DFT results

With SevenNet-0 (machine-learned potential), we obtain for WCrSi2C4 (space group P3m1) (on the lattice of WMoSi2C4) (remark: without LO-TO splitting) a highest zone-center phonon frequency of 775 cm⁻¹.
With r2SCAN+rVV10, we obtain for HfZrS2Te2 (space group P-3m1, no. 164) (+0.5% (0001) biaxial strain) (remark: without LO-TO splitting) a highest zone-center phonon frequency of 311 cm⁻¹.
Calculations on Ba2MnZn2As2O2 (space group I4/mmm, no. 139) (+0.5% (001) biaxial strain) with r2SCAN meta-GGA (remark: without LO-TO splitting) yield a highest zone-center phonon frequency of 384 cm⁻¹.
Calculations on Mg4ScAg (space group P4/mmm) with AM05 (remark: without LO-TO splitting) yield a highest zone-center phonon frequency of 253 cm⁻¹.
With rigid-ion Morse (force field), we obtain for antiferrodistortive SrTiO3 ([110], [001] shear strain component = +2.4%) (remark: doubtful: the result may have an error that comes from the set-up or the analysis; without LO-TO splitting) a highest zone-center phonon frequency of 705 cm⁻¹. Measurements on unstrained SrTiO3 (cubic perovskite, Pm-3m) find a highest zone-centre phonon of 546 cm⁻¹ (earlier experimental reports).
Calculations on Cd4HgS3Se2 (space group Imm2, no. 44) with PET-OMat-S+D3(BJ) (machine-learned potential) (remark: without LO-TO splitting) yield a highest zone-center phonon frequency of 282 cm⁻¹.
Calculations on LiF (space group P63/mmc) with DFT (PBEsol) (remark: without LO-TO splitting) yield a highest zone-center phonon frequency of 429 cm⁻¹. Measurements on LiF (Fm-3m) find a highest zone-centre phonon of 305.2 cm⁻¹.
Calculations on the zinc aluminum boride ZnAlB4 (space group P6/mmm, no. 191) with DFT (PBEsol) (remark: without LO-TO splitting) yield a highest zone-center phonon frequency of 947 cm⁻¹.
Calculations on the platinum lead bismuth oxide PtPbBiO6 (space group P312, no. 149) (+2.4% (0001) biaxial strain) with r2SCAN meta-GGA (remark: without LO-TO splitting) yield a highest zone-center phonon frequency of 554 cm⁻¹.
With PET-OMat-S (machine-learned potential), we obtain for the barium strontium sulfide BaSr3S4 (space group P4/mmm, no. 123) (remark: without LO-TO splitting) a highest zone-center phonon frequency of 247 cm⁻¹.
With DFT (PBEsol), we obtain for the Sr-Ni-Al compound SrNi2Al (space group R-3m, no. 166) (remark: without LO-TO splitting) a highest zone-center phonon frequency of 361 cm⁻¹.
Calculations on the Mo-Pt-Ag compound Mo2PtAg (space group Pmm2, no. 25) with DFT (PBEsol) (remark: without LO-TO splitting) yield a highest zone-center phonon frequency of 236 cm⁻¹.
With PET-OMat-S (machine-learned potential), we obtain for L12 HfIr3 ([001], [110] shear strain component = +1.5%) (remark: without LO-TO splitting) a highest zone-center phonon frequency of 172 cm⁻¹.
Calculations on the molybdenum tantalum selenide MoTaSe4 (space group P-6m2, no. 187) with BEEF-vdW (remark: without LO-TO splitting) yield a highest zone-center phonon frequency of 328 cm⁻¹.
Calculations on CdZnSSe (space group P3m1) with Stillinger-Weber (force field) (remark: without LO-TO splitting) yield a highest zone-center phonon frequency of 426 cm⁻¹.
With r2SCAN meta-GGA, we obtain for the magnesium lead fluoride MgPbF6 (space group Fm-3m, no. 225) (remark: without LO-TO splitting) a highest zone-center phonon frequency of 614 cm⁻¹.
Calculations on BaSrZnWO6 (space group F-43m, no. 216) with LDA+U (remark: without LO-TO splitting) yield a highest zone-center phonon frequency of 863 cm⁻¹.
Calculations on the strontium zirconium niobium oxide Sr2ZrNbO6 (space group Pm, no. 6) (using the Sr2ZrTiO6 cell parameters) with r2SCAN meta-GGA (remark: without LO-TO splitting) yield a highest zone-center phonon frequency of 771 cm⁻¹.
With DFT (PBEsol), we obtain for cubic Laves phase TiCr2 (uniaxial strain ε = +0.5% along [111]) (remark: without LO-TO splitting) a highest zone-center phonon frequency of 423 cm⁻¹.
With HSE06 hybrid DFT, we obtain for RbO2F2 (space group C2/m, no. 12) (remark: without LO-TO splitting) a highest zone-center phonon frequency of 1783 cm⁻¹.
With DFT (PBEsol), we obtain for Pb4ZnSe2Te3 (space group R3m, no. 160) (using the Pb4CdSe2Te3 cell parameters) (remark: without LO-TO splitting) a highest zone-center phonon frequency of 136 cm⁻¹.
Calculations on At2Cl (space group C2, no. 5) (using the At2Br cell parameters) with DFT-LDA (remark: without LO-TO splitting) yield a highest zone-center phonon frequency of 236 cm⁻¹.
With r2SCAN+D3(BJ), we obtain for pyrophyllite dehydroxylate (Al2Si4O11) (remark: without LO-TO splitting) a highest zone-center phonon frequency of 1141 cm⁻¹.
With SevenNet-0+D3(BJ) (machine-learned potential), we obtain for the rubidium calcium magnesium fluoride Rb2CaMgF6 (space group Fm-3m, no. 225) (remark: without LO-TO splitting) a highest zone-center phonon frequency of 466 cm⁻¹.
With DFT (PBEsol), we obtain for the Hf-Zr-Mo-Rh compound HfZrMoRh (space group P4mm, no. 99) (P = 3 GPa) (remark: without LO-TO splitting) a highest zone-center phonon frequency of 220 cm⁻¹.
With HSE06 hybrid DFT, we obtain for the yttrium nickel silicide YNi4Si (space group Cmmm, no. 65) (remark: without LO-TO splitting) a highest zone-center phonon frequency of 385 cm⁻¹.
Calculations on In2ZnGeN4 (space group Pm, no. 6) with MACE-MPA-0 (machine-learned potential) (remark: without LO-TO splitting) yield a highest zone-center phonon frequency of 650 cm⁻¹.
Calculations on the vanadium gallium oxide V3GaO8 (space group Cm, no. 8) (uniaxial strain ε = -3.6% along [010]) with SevenNet-l3i5 (machine-learned potential) (remark: without LO-TO splitting) yield a highest zone-center phonon frequency of 877 cm⁻¹.
Calculations on the scandium indium fluoride ScInF4 (space group C2/c, no. 15) with r2SCAN meta-GGA (remark: without LO-TO splitting) yield a highest zone-center phonon frequency of 568 cm⁻¹.
Calculations on the rubidium gold bromide Rb2AuBr (space group P4/mmm, no. 123) with r2SCAN meta-GGA (remark: without LO-TO splitting) yield a highest zone-center phonon frequency of 98 cm⁻¹.
Calculations on Sb2Se2Te (space group R3m, no. 160) with optB88-vdW (remark: without LO-TO splitting) yield a highest zone-center phonon frequency of 182 cm⁻¹.
With DFT (PBEsol), we obtain for hexagonal La2O3 (remark: without LO-TO splitting) a highest zone-center phonon frequency of 439 cm⁻¹. In experiments on it, the highest zone-centre phonon is 408 cm⁻¹ (single crystal, Raman spectroscopy).